Task: estimate the r²SCAN result for the (010) surface of Nd2MnGaO6 in P21/c.
Answer: E_surf 1.1 J m⁻²

Q: What does r²SCAN give for the H interstitial (H_i) in monoclinic ordered Hf2.5Zr0.5C2 in C2/m?
A: The H binding energy (one added atom) is 0.68 eV, the volume occupied by a single inserted H atom is 1.3 Å^3 and the H-induced change in net cell magnetic moment (one atom added) is 0.00 μB.

Task: estimate the r²SCAN result for YVO4 in Cmcm.
Answer: formation energy per atom -3.2 eV/atom

Task: estimate the r²SCAN result for a neutral Sc-site vacancy (V_Sc) in perovskite LaScO3 (Sc-rich).
Answer: formation energy E_f 13.9 eV

Task: estimate the HSE result for monoclinic Al2Te5 in C2/m.
Answer: calculated Eg 1.4 eV

Q: What does r²SCAN+rVV10 give for rhombohedral KPtSb2 in R3m?
A: The V/N is 29 Å³ per atom.

Task: estimate the r²SCAN result for orthorhombic ScZr2N3 in Immm.
Answer: magnetic moment per atom 0.0 μB per atom

Task: estimate the optB86b-vdW result for orthorhombic Ga8AsP7Se32 in I222.
Answer: V/N 28 Å³ per atom

Task: estimate the r²SCAN+rVV10 result for La4Ge3 in I-43d.
Answer: bulk modulus K 54 GPa

Task: estimate the r²SCAN+rVV10 result for rhombohedral LiAsF6 in R-3.
Answer: magnetic moment per atom 0.0 μB per atom

Q: What does r²SCAN give for the (001) surface of orthorhombic AgIn in Pnma?
A: The WF is 4.0 eV.

Q: What does r²SCAN give for tetragonal Sr2HfO4 in P42/ncm?
A: The density is 6.51 g/cc, the ΔE vs. competing phases is 11 meV per atom and the atomization energy per atom is 6.49 eV/atom.

Q: What does r²SCAN+rVV10 give for rhombohedral Sc4SiTe3 in R-3m?
A: The density is 5.09 g/cc, the ΔE vs. competing phases is 55 meV per atom, the atomization energy per atom is 4.85 eV/atom and the density of states at the Fermi energy is 0.45 per eV per atom.

Q: What does r²SCAN give for CsAuSe2 in P4/mbm?
A: The bulk modulus K is 22 GPa.

Task: estimate the r²SCAN+rVV10 result for monoclinic NaBiO2 in C2/c.
Answer: bulk modulus K 54 GPa

In experiments on BiTe (P-3m1), the volume is 33.89 Å³/atom (diffraction).
Q: What does r²SCAN+rVV10 give for tsumoite (BiTe)?
A: The V/N is 35 Å³ per atom.

Q: What does the study of doping limits (r²SCAN+rVV10, against HSE06's band edges) give for orthorhombic Ba4MgSi2N6 in Fddd?
A: The n-type doping limit below the conduction band minimum is -0.15 eV, the Fermi-level limit for hole doping, measured upward from the top of the valence band is 0.41 eV and the larger of the doping-limit offsets EC − E_lim(n) and E_lim(p) − EV is 0.41 eV.

In experiments on Mn2Al3 (phase not stated), the formation enthalpy is -15.3 kcal/mol (298 K).
Q: What does r²SCAN give for cubic Mn2Al3 in P4132?
A: The formation energy per atom is -0.2 eV/atom.

Task: estimate the HSE06 without dispersion (on r²SCAN+rVV10's structures) result for monoclinic TiS3 in P21/m (scheme: MBD-FI, parts: layers).
Answer: HSE06 exfoliation energy without dispersion correction -2.2 meV/Å²

Q: What does Boltzmann equation in PET-MAD, on a structure that the potential relaxed and DFT didn't give for hexagonal CaGa2P2 in P63/mmc (temperature: 300)?
A: The relative coherence contribution to the lattice thermal conductivity at 300 K (BTE, machine-learned potential) is 2.13 %, the proportion of heat-carrying phonon scattering due to 4-phonon interactions at 300 K (Peierls-Boltzmann equation, machine-learning force field) is 5.0 %, the MFP below which phonons contribute 50% of κ_lat at 300 K (ML potential, BTE) is 34.7 nm, the aa component of the lattice thermal conductivity tensor at 300 K (phonon Boltzmann equation, ML interatomic potential) is 9.11 W m⁻¹ K⁻¹, the κL along b at 300 K (BTE, MLIP) is 9.11 W m⁻¹ K⁻¹ and the c-axis phonon thermal conductivity κph at T = 300 K (Boltzmann transport equation, MLFF) is 7.44 W m⁻¹ K⁻¹.

Q: What does r²SCAN+rVV10 give for Pb2Te3 in C2/c?
A: The magnetic moment per atom is 0.0 μB per atom.

Task: estimate the r²SCAN result for KNd(SO4)2 in C2/m.
Answer: shear modulus 32 GPa and E 84 GPa

When Bi2CdO4 (I41/amd) is measured, the volume is 17.49 Å³/atom (293 K, diffraction).
Task: estimate the r²SCAN result for monoclinic Bi2CdO4 in P2/c.
Answer: V/N 18 Å³ per atom

Q: What does HSE give for orthorhombic Os2Si in Pnma?
A: The calculated Eg is 0.0 eV.